Computed values

CsRbCd2P2 [P-3m1] | DFT-HSE06 | lattice parameter a 4.429 Å | c-axis length 11.20 Å | density 4.409 g/cm³ | average nearest-neighbor distance 2.967 Å | shortest nearest-neighbor distance 2.557 Å
L10 CoPt, Mn-for-Co substitution, 6.25% Mn doping | DFT-PBEsol | lattice parameter a 2.664 Å | c-axis length 3.669 Å | average nearest-neighbor distance at the 12-coordinate dopant site 2.660 Å | change in average atomic volume 0.546 %
stannite Cu2ZnSiTe4 [I-42m], Ga substituting for Cu, 1 in 8 | DFT-r2SCAN | lattice parameter a 6.054 Å | c-axis length 11.91 Å | average nearest-neighbor distance at the 4-coordinate dopant site 2.684 Å | change in average atomic volume 2.607 %
pyrite-type magnesium peroxide, Cd-for-Mg substitution, 1/16 substitution | DFT-r2SCAN | lattice parameter a 4.866 Å | average nearest-neighbor distance at the 6-coordinate dopant site 2.253 Å | change in average atomic volume 2.013 %
NbWSe₂Te₂ [Cm], Bi-for-Se substitution (site 1 of 4), 25% Bi doping | r2SCAN+rVV10 | lattice parameter a 28.74 Å | unit cell dimension b 3.449 Å | c-axis length 6.038 Å | average nearest-neighbor distance at the 3-coordinate dopant site 2.951 Å | change in average atomic volume 1.662 %
alpha-zirconium nitride iodide | HSE06+D3 | lattice parameter a 3.723 Å | unit cell dimension b 4.090 Å | c-axis length 9.710 Å | density 5.215 g/cm³ | average nearest-neighbor distance 2.411 Å | average distance from I to its 2 nearest neighbors 2.958 Å; vs measured: a = 4.114, b = 3.724, c = 9.431 Å (on the paper's own axes), density 5.31 g/cm³ (FeOCl type, X-ray density, X-ray powder diffraction)
La₃RuIn [R3c], Mg-for-In substitution, 1/6 substitution | DFT-r2SCAN | lattice parameter a 8.224 Å | c-axis length 15.68 Å | mean distance between the dopant and the closest atom 2.984 Å | change in average atomic volume 0.438 %
RbAuS₂ [P4/mbm] | DFT-HSE06 | lattice parameter a 7.876 Å | c-axis length 3.537 Å | density 5.246 g/cm³ | average nearest-neighbor distance 2.647 Å | average distance from Rb to its 14 nearest neighbors 3.642 Å
Ta2O5 [Pmmn], Pt substituting for Ta, 12.5% Pt | DFT-r2SCAN | lattice parameter a 3.860 Å | unit cell dimension b 12.93 Å | c-axis length 3.843 Å | average nearest-neighbor distance at the 6-coordinate dopant site 1.960 Å | change in average atomic volume -0.808 %
CaPt7Bi2P2 [I4/mmm] | DFT-r2SCAN | lattice parameter a 3.985 Å | c-axis length 29.39 Å
In₆N₃PAs₂ [P31m] | DFT-r2SCAN | lattice parameter a 6.715 Å | c-axis length 6.498 Å | density 5.968 g/cm³ | average nearest-neighbor distance 2.291 Å | average distance from In to the nearest atom 2.240 Å
ilmenite-type CuVO₃ [R-3], P-for-vanadium substitution, 1/8 substitution | DFT-r2SCAN | lattice parameter a 4.898 Å | c-axis length 14.08 Å | average nearest-neighbor distance at the 3-coordinate dopant site 1.655 Å | change in average atomic volume -1.102 %
TiMoMn₄ [F-43m], Sc-for-Ti substitution, 1/4 substitution | DFT-r2SCAN | lattice parameter a 6.672 Å | average nearest-neighbor distance at the 16-coordinate dopant site 2.823 Å | change in average atomic volume 1.121 %
open-framework silicon (Si24) | DFT-r2SCAN | lattice parameter a 3.830 Å | unit cell dimension b 10.72 Å | c-axis length 12.69 Å; vs measured: a = 3.815, b = 10.684, c = 12.628 Å (single crystal, 100 K, single-crystal X-ray diffraction, on the paper's own axes)
Zr₅In₂Sn [I4/mcm], Ge-for-In substitution, 1/8 substitution | DFT-r2SCAN | lattice parameter a 7.556 Å | c-axis length 12.66 Å | average nearest-neighbor distance at the 9-coordinate dopant site 2.861 Å | change in average atomic volume -1.065 %
Ti₅Zn₂Al [I4/mmm] | DFT-r2SCAN | lattice parameter a 3.996 Å | c-axis length 15.92 Å | density 5.188 g/cm³ | average nearest-neighbor distance 2.796 Å | shortest nearest-neighbor distance 2.786 Å
In₄Al₃As₂Sb₅ [Cm], Pb-for-In substitution (site 3 of 4), 1/12 substitution | DFT-r2SCAN | lattice parameter a 7.682 Å | unit cell dimension b 4.432 Å | c-axis length 25.65 Å | average nearest-neighbor distance at the 4-coordinate dopant site 2.923 Å | change in average atomic volume 0.935 %
AuSnAs, (11-20)-oriented film, film thickness ~8 Å, plane indexed on the ordered lattice | DFT-PBEsol | lattice parameter a 4.864 Å | unit cell dimension b 6.764 Å | average nearest-neighbor distance 2.649 Å | thickness between the outermost atoms 5.745 Å
Hf3Ta4NbC8 [P2/m], Bi substituting for Ta (site 1 of 3), 1 in 8 | DFT-r2SCAN | lattice parameter a 6.457 Å | unit cell dimension b 3.240 Å | c-axis length 9.125 Å | average nearest-neighbor distance at the 6-coordinate dopant site 2.360 Å | change in average atomic volume 2.997 %
TiGeSe6 [P-1], V substituting for Ti, 1 in 4 | r2SCAN+D3(BJ) | lattice parameter a 3.564 Å | unit cell dimension b 6.867 Å | c-axis length 16.07 Å | average nearest-neighbor distance at the 8-coordinate dopant site 2.581 Å | change in average atomic volume -0.351 %
InAl₄P₅ [I-4] | DFT-HSE06 | lattice parameter a 8.778 Å | c-axis length 5.558 Å | density 2.928 g/cm³ | average nearest-neighbor distance 2.387 Å | shortest nearest-neighbor distance 2.368 Å
ScNi₂ [Fd-3m], Zn-for-Ni substitution, 6.25% Zn doping | DFT-r2SCAN | lattice parameter a 6.877 Å | average nearest-neighbor distance at the 6-coordinate dopant site 2.436 Å | change in average atomic volume 1.264 %
NbCoAl₅ [P4/mmm] | DFT-r2SCAN | lattice parameter a 4.036 Å | c-axis length 6.528 Å
LiBa2CuP2 [P-6m2], Zn substituting for Li, 1 in 4 | DFT-r2SCAN | lattice parameter a 4.279 Å | c-axis length 9.179 Å | average nearest-neighbor distance at the 3-coordinate dopant site 2.409 Å | change in average atomic volume -0.431 %